Pt4Ag (I4/m)
functional: r2SCAN meta-GGA
average volume per atom: 15.6 Å^3/atom

Ir4RhCu2 (Immm)
functional: r2SCAN meta-GGA
average volume per atom: 13.5 Å^3/atom

gallium(II) sulfide (C2/m)
functional: rev-vdW-DF2
average volume per atom: 21.8 Å^3/atom
lab value: GaS (P63/mmc): volume 21.57 Å³/atom (diffraction)

MgScS2 (R-3m)
functional: r2SCAN meta-GGA
average volume per atom: 17.7 Å^3/atom

Ru3RhPt2 (P3m1)
functional: r2SCAN meta-GGA
average volume per atom: 14.2 Å^3/atom

CoNi4 (C2/m)
functional: MACE-MPA-0 (machine-learned potential)
average volume per atom: 10.9 Å^3/atom

BaPdCuSi (R3m)
functional: GGA-PBEsol
average volume per atom: 21.8 Å^3/atom

IrPt2 (P-3m1)
functional: r2SCAN meta-GGA
average volume per atom: 14.9 Å^3/atom

CaGa2Ge (P4/mmm)
functional: PET-MAD-S 1.6 (machine-learned potential)
average volume per atom: 19.8 Å^3/atom

Co4Pd (R-3m)
functional: r2SCAN meta-GGA
average volume per atom: 11.8 Å^3/atom

In3Sn (Pm-3m)
functional: r²SCAN+SOC
average volume per atom: 26.6 Å^3/atom

RbCeS2 (R-3m)
functional: SevenNet-0+D3(BJ) (machine-learned potential)
average volume per atom: 28.7 Å^3/atom
lab value: volume 29.77 Å³/atom (293 K, diffraction)

HfTaS2Se2 (Cm)
functional: rVV10
average volume per atom: 22.7 Å^3/atom

TaNb6Co6 (R-3m)
functional: GGA-PBEsol
average volume per atom: 13.9 Å^3/atom

lithium peroxide (C2/m)
functional: PBEsol+D3
average volume per atom: 8.9 Å^3/atom
lab value: LiO (P63/mmc): volume 8.37 Å³/atom (diffraction)

Pb3GeSe6 (Pm)
functional: rev-vdW-DF2
average volume per atom: 27.5 Å^3/atom